Computed values

| Formula | Space group | Theory | Volume per atom [Å^3/atom] | experiment |
|---|---|---|---|---|
| rhombohedral chromium(III) fluoride (CrF3) | R-3c, no. 167 | PBE0 | 12.4 | - |
| orthorhombic AlGe2N3 | Pca21, no. 29 | r2SCAN | 12.6 | - |
| LiFeTe2 | P-3m1 | r2SCAN | 23.4 | - |
| trigonal titanium ruthenium germanide Ti4RuGe | P3m1, no. 156 | r2SCAN | 15.4 | - |
| cubic gadolinium iridium silicide GdIrSi | P213, no. 198 | r2SCAN | 20.4 | - |
| AlPO4 | Cm | r2SCAN | 15.6 | AlPO4 (P3121): volume 12.89 Å³/atom (diffraction) |
| orthorhombic strontium tin oxide SrSn2O5 | Pbam, no. 55 | r2SCAN | 14.0 | - |
| Mn4Rh3Pt | I4/mmm | r2SCAN | 13.9 | - |